{"formula": "D8₈ Mn5Si3", "xc": "AM05", "remark": "doubtful: it includes the strain energy of another functional's geometry", "enthalpy of formation [eV per atom]": -0.4, "expt.": "formation enthalpy -200.9 kJ/mol (298 K)"}
{"formula": "NaAsF4", "sg": "Cmmm, no. 65", "xc": "DFT-PBEsol", "enthalpy of formation [eV per atom]": -2.2}
{"formula": "Ga4Se3Te3", "case": "nanosheet", "xc": "DFT (r2SCAN)", "⟨dNN⟩ [Å]": 2.517, "thickness t measured between outermost atomic centres [Å]": 7.977, "lattice constant a [Å]": 3.906, "b-axis length [Å]": 6.790, "⟨dNN⟩ (Ga site, 6-fold coordination) [Å]": 2.798}
{"formula": "WMoS3O", "sg": "Imma, no. 74", "xc": "DFT (r2SCAN)", "ρ_calc [g/cm³]": 6.582, "⟨dNN⟩ [Å]": 2.200, "lattice constant a [Å]": 6.256, "b-axis length [Å]": 8.322, "cell length c [Å]": 7.599}
{"formula": "hexagonal lanthanum oxide", "sg": "P-3m1, no. 164", "case": "+3% biaxial strain in the (0001) plane", "xc": "revPBE", "softest optical mode frequency at q = 0 (negative if unstable) [cm-1]": 92.13, "mean clamped-ion dielectric constant": 4.770, "directionally averaged long-wavelength refractive index": 2.184, "birefringence (ne − no)": -0.001, "expt.": "unstrained La2O3 (P-3m1): electronic permittivity 4 (from refractive index squared), refractive index 1.89 (at 2000 nm)"}
{"formula": "Ruddlesden-Popper Ba2SnO4", "sg": "I4/mmm", "xc": "rigid-ion Morse (force field)", "remark": "without LO-TO splitting", "highest Γ-point phonon frequency [cm-1]": 681}
{"formula": "tetragonal TlS", "sg": "I4/mcm", "case": "at 2 GPa", "xc": "DFT-PBEsol", "cell volume per atom [A^3/atom]": 24, "expt.": "TlS (I4/mcm) at ambient pressure: volume 25.76 Å³/atom (diffraction)"}
{"formula": "TlSe-type thallium indium disulfide", "xc": "DFT (r2SCAN)", "cell volume per atom [A^3/atom]": 26, "expt.": "TlInS2 (P63/mmc): volume 23.43 Å³/atom (diffraction)"}